Computed values

Q: What does r2SCAN give for AgAl3 (C2/m, no. 12) (initial space group C2/m)?
A: The density of electronic states g(E) within roughly 0.2 eV on either side of the Fermi level is 0.340 states/eV per atom and the total-energy difference E − E_P-1 is 0.00 meV per atom.

Task: estimate the PBEsol result for Mo2Re (Fmmm, no. 69) (+2% biaxial (001) strain at constant perpendicular cell length).
Answer: density of electronic states g(E) within roughly 0.2 eV on either side of the Fermi level 0.913 states/eV per atom, mean magnitude of the group velocity on the Fermi surface 6.258 10⁵ m/s, E_strained − E_unstrained 24.45 meV per atom and average of the two in-plane principal stresses (tension taken as positive) 12.86 GPa

Q: What does PBE give for NbWCO (Pmma, no. 51) (keeping the NbWCN lattice)?
A: The density of electronic states g(E) within roughly 0.2 eV on either side of the Fermi level is 0.483 states/eV per atom.

Task: estimate the PBE result for B2 FeCo.
Answer: density of electronic states g(E) within roughly 0.2 eV on either side of the Fermi level 0.723 states/eV per atom, mean magnitude of the group velocity on the Fermi surface 3.820 10⁵ m/s, spin polarisation in the vicinity of the Fermi level -56.58 % and max. atomic spin moment ms 2.781 μ_B
Measurements on it find an ordered moment of 3 μB (B2, for Fe, ordered alloy, approximate value, polarised neutron diffraction).

Task: estimate the PBE result for Pt3Fe (Pm-3m, no. 221) (keeping the Ni3Fe lattice).
Answer: density of electronic states g(E) within roughly 0.2 eV on either side of the Fermi level 1.076 states/eV per atom, mean magnitude of the group velocity on the Fermi surface 3.803 10⁵ m/s, spin polarisation in the vicinity of the Fermi level -33.48 % and max. atomic spin moment ms 2.440 μ_B
As measured, unstrained Pt3Fe (Cu3Au type, Pm-3m) has an ordered moment of 3.3 μB (for Fe, atomically ordered, neutron diffraction).

Q: What does PBEsol give for Co3ISn2N (R3m, no. 160)?
A: The density of electronic states g(E) within roughly 0.2 eV on either side of the Fermi level is 0.576 states/eV per atom, the spin polarisation in the vicinity of the Fermi level is 19.79 % and the max. atomic spin moment ms is 0.324 μ_B.

Q: What does PBEsol give for Ni2Co3Al3 (P4mm, no. 99)?
A: The density of electronic states g(E) within roughly 0.2 eV on either side of the Fermi level is 0.956 states/eV per atom, the spin polarisation in the vicinity of the Fermi level is -50.23 % and the max. atomic spin moment ms is 1.221 μ_B.

Task: estimate the RPBE result for NbPtSSe3 (P3m1, no. 156).
Answer: density of electronic states g(E) within roughly 0.2 eV on either side of the Fermi level 0.481 states/eV per atom

Q: What does r2SCAN give for WTiO4 (Cmmm, no. 65) ([100], [001] shear strain component = +1.2%)?
A: The density of electronic states g(E) within roughly 0.2 eV on either side of the Fermi level is 0.608 states/eV per atom.

Task: estimate the PBE result for thallium monoselenide (Fm-3m, no. 225).
Answer: density of electronic states g(E) within roughly 0.2 eV on either side of the Fermi level 0.582 states/eV per atom and mean magnitude of the group velocity on the Fermi surface 7.482 10⁵ m/s

Q: What does LDA give for NbPtS2Se2 (C2/m, no. 12)?
A: The density of electronic states g(E) within roughly 0.2 eV on either side of the Fermi level is 0.595 states/eV per atom.

Task: estimate the AM05 result for Pt6GeSi2 (P-62m, no. 189) ((0001)-plane biaxial strain: -2%).
Answer: density of electronic states g(E) within roughly 0.2 eV on either side of the Fermi level 0.237 states/eV per atom

Task: estimate the WC result for rock salt zinc telluride (Fm-3m, no. 225).
Answer: density of electronic states g(E) within roughly 0.2 eV on either side of the Fermi level 0.519 states/eV per atom and mean magnitude of the group velocity on the Fermi surface 6.278 10⁵ m/s

Task: estimate the LAK result for TaTi2VSi4 (Pmm2, no. 25).
Answer: density of electronic states g(E) within roughly 0.2 eV on either side of the Fermi level 0.490 states/eV per atom

Task: estimate the AM05 result for VTiSi4 (Amm2, no. 38).
Answer: density of electronic states g(E) within roughly 0.2 eV on either side of the Fermi level 0.513 states/eV per atom

Task: estimate the optB88-vdW result for ordered Sn0.375Si0.125Ge0.5 (P-43m, no. 215) ((001)-plane biaxial strain: -1.2%).
Answer: density of electronic states g(E) within roughly 0.2 eV on either side of the Fermi level 0.015 states/eV per atom

Q: What does optB88-vdW give for HfSnTe4 (P-3m1, no. 164)?
A: The density of electronic states g(E) within roughly 0.2 eV on either side of the Fermi level is 0.351 states/eV per atom.

Task: estimate the PBE result for TaTiN2 (P-6m2, no. 187).
Answer: density of electronic states g(E) within roughly 0.2 eV on either side of the Fermi level 0.674 states/eV per atom and mean magnitude of the group velocity on the Fermi surface 2.466 10⁵ m/s

Q: What does r2SCAN give for MnCoPtNi (Pmmm) (+3% biaxial strain in the (001) plane)?
A: The density of electronic states g(E) within roughly 0.2 eV on either side of the Fermi level is 0.522 states/eV per atom, the mean magnitude of the group velocity on the Fermi surface is 5.082 10⁵ m/s, the spin polarisation in the vicinity of the Fermi level is -32.28 % and the max. atomic spin moment ms is 3.838 μ_B.

Task: estimate the r2SCAN result for Pt2TaSi (Pmc21, no. 26).
Answer: density of electronic states g(E) within roughly 0.2 eV on either side of the Fermi level 0.443 states/eV per atom

Task: estimate the revPBE result for ordered NiGe0.5Si0.5 (Pmc21, no. 26) ((010)-plane biaxial strain: +3%).
Answer: density of electronic states g(E) within roughly 0.2 eV on either side of the Fermi level 0.258 states/eV per atom

Q: What does revPBE give for K2PbCuCl6 (Fm-3m) (on the lattice of K2PbCuBr6) (remark: doubtful)?
A: The density of electronic states g(E) within roughly 0.2 eV on either side of the Fermi level is 0.389 states/eV per atom.

Task: estimate the PBE result for SiSn (Pm-3m) (remark: doubtful).
Answer: density of electronic states g(E) within roughly 0.2 eV on either side of the Fermi level 0.551 states/eV per atom

Task: estimate the r2SCAN result for hexagonal magnesium diboride.
Answer: density of electronic states g(E) within roughly 0.2 eV on either side of the Fermi level 0.218 states/eV per atom, mean magnitude of the group velocity on the Fermi surface 8.762 10⁵ m/s, G_VRH 129.2 GPa, VRH Young's modulus 303.3 GPa, elastic tensor component C11 456.4 GPa and elastic tensor component C12 42.26 GPa
Experiment gives it a shear modulus of 115.6 GPa (polycrystal, 295 K, resonant ultrasound spectroscopy) and a Young's modulus of 385 GPa (single crystal, 60 mN load, inclusion grains in sintered sample, nanoindentation).

Task: estimate the LDA (VWN) result for NbWS2Se2 (P-6m2, no. 187) ((0001)-plane biaxial strain: +1%).
Answer: density of electronic states g(E) within roughly 0.2 eV on either side of the Fermi level 0.499 states/eV per atom

Task: estimate the WC result for MoC (P63mc).
Answer: density of electronic states g(E) within roughly 0.2 eV on either side of the Fermi level 0.423 states/eV per atom

Task: estimate the PBE result for HgBiS2 (P3m1).
Answer: density of electronic states g(E) within roughly 0.2 eV on either side of the Fermi level 0.546 states/eV per atom and mean magnitude of the group velocity on the Fermi surface 3.145 10⁵ m/s

Q: What does PBE give for ordered Ta0.75Nb0.25C (Cmmm, no. 65)?
A: The density of electronic states g(E) within roughly 0.2 eV on either side of the Fermi level is 0.332 states/eV per atom.

Task: estimate the r²SCAN+rVV10 result for GeBiInTe4 (I-4m2, no. 119) (remark: doubtful).
Answer: density of electronic states g(E) within roughly 0.2 eV on either side of the Fermi level 0.341 states/eV per atom

Q: What does rev-vdW-DF2 give for SnTe2 (P-3m1)?
A: The density of electronic states g(E) within roughly 0.2 eV on either side of the Fermi level is 0.612 states/eV per atom and the mean magnitude of the group velocity on the Fermi surface is 8.613 10⁵ m/s.

Task: estimate the LDA result for Li2Sr (Fd-3m, no. 227).
Answer: density of electronic states g(E) within roughly 0.2 eV on either side of the Fermi level 1.019 states/eV per atom

Q: What does vdW-DF-cx give for AuGaSeTe (R3m, no. 160) ((0001)-plane biaxial strain: +1%)?
A: The density of electronic states g(E) within roughly 0.2 eV on either side of the Fermi level is 0.188 states/eV per atom and the mean magnitude of the group velocity on the Fermi surface is 3.737 10⁵ m/s.